compound, symmetry, system, functional, remark, result, experiment
β-MoGe2, "I4/mmm, tetragonal", "iron atom occupying a germanium lattice site, site fraction 1/18", r2SCAN, -, lattice constant a 3.310 Å; lattice constant c 8.223 Å; mean distance from the doped site to its 10 nearest neighbours 2.703 Å; change in volume per atom -0.182 %, -
In3GaS4Te2, "Cm, monoclinic", "arsenic atom occupying a sulfur lattice site (site 4 of 4), site fraction 1/12", r2SCAN, -, lattice constant a 13.84 Å; lattice constant b 3.981 Å; lattice constant c 11.88 Å; mean distance from the doped site to its 2 nearest neighbours 2.449 Å; change in volume per atom -0.266 %, -
CrS2, "R3m, rhombohedral", -, rVV10, -, lattice constant a 3.081 Å; lattice constant c 18.23 Å, -
HfTiGaC, P-3m1, -, r2SCAN, -, lattice constant a 3.184 Å; lattice constant c 13.63 Å, -
LuFe4B, "P6/mmm, hexagonal", -, PBEsol, -, lattice constant a 4.910 Å; lattice constant c 6.923 Å, "a = 5.007 Å (CeCo4B type, 298 K)"
YNb2Al4, "I4/mmm, tetragonal", "tungsten atom occupying a niobium lattice site, site fraction 1/8", r2SCAN, -, lattice constant a 6.862 Å; lattice constant c 5.452 Å; mean distance from the doped site to its 10 nearest neighbours 2.782 Å; change in volume per atom -1.040 %, -
Mo3SnS4Se4, P3m1, -, r2SCAN+rVV10, -, lattice constant a 3.336 Å; lattice constant c 25.47 Å, -
ordered Ga0.8Al0.2Sb, "F222, orthorhombic", "silicon atom occupying an antimony lattice site (site 3 of 3), site fraction 1/15", r2SCAN, -, lattice constant a 3.151 Å; lattice constant b 7.632 Å; lattice constant c 38.28 Å; mean distance from the doped site to its 6 nearest neighbours 2.713 Å; change in volume per atom -1.932 %, -
CoNi3Al4, Pmmm, "Li substituting for Ni (site 2 of 2), 1 in 12", r2SCAN, "doubtful: the cells may be in different spin or electronic states, so their differences needn't come from the stated change", lattice constant a 2.888 Å; change in volume per atom 1.291 %, -
La2W3O12, C2/c, -, HSE06, -, lattice constant a 7.936 Å; lattice constant b 11.90 Å; lattice constant c 11.72 Å; β of the conventional cell 109.5 °, "a = 7.876, b = 11.836, c = 11.654 Å (polycrystal, 93% dense, XRD refinement at room temperature, on the paper's own axes)"
PdAl3, "P2_1/m, monoclinic", -, PBEsol, -, lattice constant a 3.237 Å; lattice constant b 8.250 Å; lattice constant c 4.930 Å, -
MgAgP, "F-43m, cubic", -, r2SCAN, -, lattice constant a 6.095 Å, -
SrInSn4, "Immm, orthorhombic", -, PBEsol, -, lattice constant a 4.598 Å; lattice constant b 7.020 Å; lattice constant c 10.50 Å; density 6.638 g/cm³; mean distance to the nearest neighbour 3.104 Å; shortest distance between two atoms 2.970 Å, -
Sr2CuO3, "Immm, orthorhombic", "gallium atom occupying a copper lattice site, site fraction 1/5", r2SCAN, -, lattice constant a 3.494 Å; lattice constant b 3.979 Å; lattice constant c 12.64 Å; mean distance from the doped site to its 4 nearest neighbours 1.907 Å; change in volume per atom 1.267 %, -
Co11Pd3, "P3m1, trigonal", -, PBEsol, -, lattice constant a 2.551 Å; lattice constant c 28.44 Å, -
Sc3Ni2In4, "P-6, hexagonal", -, r2SCAN, -, lattice constant a 7.547 Å; lattice constant c 3.501 Å, -
Ag2CuSn, "Pmmn, orthorhombic", -, r2SCAN, -, lattice constant a 4.658 Å; lattice constant b 5.727 Å; lattice constant c 5.192 Å; density 9.543 g/cm³; mean distance to the nearest neighbour 2.859 Å; shortest distance between two atoms 2.851 Å, -
6H-perovskite NaBa3Ru2O9, -, "iridium atom occupying a ruthenium lattice site, site fraction 1/4", r2SCAN, not the ground state; doubtful, lattice constant a 5.870 Å; lattice constant c 14.52 Å; mean distance from the doped site to its 6 nearest neighbours 1.941 Å; change in volume per atom 0.246 %, -
Gd3SnO, "C222, orthorhombic", "indium atom occupying a tin lattice site, site fraction 1/6", PBEsol, -, lattice constant a 6.748 Å; lattice constant b 6.747 Å; lattice constant c 4.746 Å; mean distance from the doped site to its 12 nearest neighbours 3.376 Å; change in volume per atom 0.127 %, -
Hf4C3S, "P6_3/mmc, hexagonal", -, r2SCAN, -, lattice constant a 3.341 Å; lattice constant c 22.68 Å, -
Mg4Sc5Al, "P4/mmm, tetragonal", "manganese atom occupying a magnesium lattice site (14-fold site), site fraction 1/16", r2SCAN, -, lattice constant a 3.529 Å; lattice constant c 17.65 Å; mean distance from the doped site to its 14 nearest neighbours 3.123 Å; change in volume per atom -1.789 %, -
YRu2CP, C2/c, "La substituting for Y, 1 in 6", r2SCAN, -, lattice constant a 3.812 Å; lattice constant b 10.97 Å; lattice constant c 7.051 Å; mean distance from the doped site to its 4 nearest neighbours 2.716 Å; change in volume per atom 1.212 %, -
WPd3Cu2, "P4/mmm, tetragonal", "titanium atom occupying a tungsten lattice site, site fraction 1/4", r2SCAN, -, lattice constant a 2.786 Å; lattice constant c 10.71 Å; mean distance from the doped site to its 12 nearest neighbours 2.752 Å; change in volume per atom 0.120 %, -
ε-FeSi, P213, "Ru substituting for Si, 1 in 16", r2SCAN, "doubtful: the cells may be in different spin or electronic states, so their differences needn't come from the stated change", lattice constant a 4.478 Å; mean distance from the doped site to its 13 nearest neighbours 2.586 Å; change in volume per atom 5.161 %, -
Mn2FeCo, R3m, -, PBEsol, -, lattice constant a 2.427 Å; lattice constant c 23.88 Å; density 9.187 g/cm³; mean distance to the nearest neighbour 2.421 Å; shortest distance between two atoms 2.415 Å, -
Sc2Pd9Te, "P4/mmm, tetragonal", "platinum atom occupying a palladium lattice site (site 4 of 4), 11.1% Pt doping", r2SCAN, -, lattice constant a 3.983 Å; lattice constant c 12.13 Å; mean distance from the doped site to its 12 nearest neighbours 2.846 Å; change in volume per atom 0.153 %, -
Ru2IrCuAl4, "P4/mmm, tetragonal", -, r2SCAN, -, lattice constant a 4.243 Å; lattice constant c 5.883 Å, -
Sc4CP2, "Pbam, orthorhombic", -, r2SCAN, -, lattice constant a 6.497 Å; lattice constant b 10.44 Å; lattice constant c 3.693 Å; density 3.364 g/cm³; mean distance to the nearest neighbour 2.382 Å; shortest distance between two atoms 2.207 Å, -
Sn5HgSe6, "C2/m, monoclinic", "lead atom occupying a tin lattice site (site 1 of 3), site fraction 1/15", r2SCAN, -, lattice constant a 7.313 Å; lattice constant b 12.68 Å; lattice constant c 7.344 Å; mean distance from the doped site to its 6 nearest neighbours 3.045 Å; change in volume per atom 0.447 %, -
Hf6PtSn, "Pm-3, cubic", "iron atom occupying a platinum lattice site, site fraction 1/4", r2SCAN, -, lattice constant a 5.477 Å; mean distance from the doped site to its 12 nearest neighbours 3.044 Å; change in volume per atom 0.310 %, -
Co2AuSn, "Pmmm, orthorhombic", "gallium atom occupying a cobalt lattice site (site 1 of 2), +1% biaxial strain in the (100) plane ({110} in the parent tetragonal cell), 1/16 doping", PBEsol, -, lattice constant a 3.556 Å; lattice constant b 3.994 Å; lattice constant c 4.033 Å; mean distance from the doped site to its 12 nearest neighbours 2.747 Å; change in volume per atom 0.955 %, -
Cs2KIrF6, "Fm-3m, cubic", "antimony atom occupying an iridium lattice site, site fraction 1/4", r2SCAN, -, lattice constant a 9.179 Å; mean distance from the doped site to its 6 nearest neighbours 2.164 Å; change in volume per atom 2.625 %, -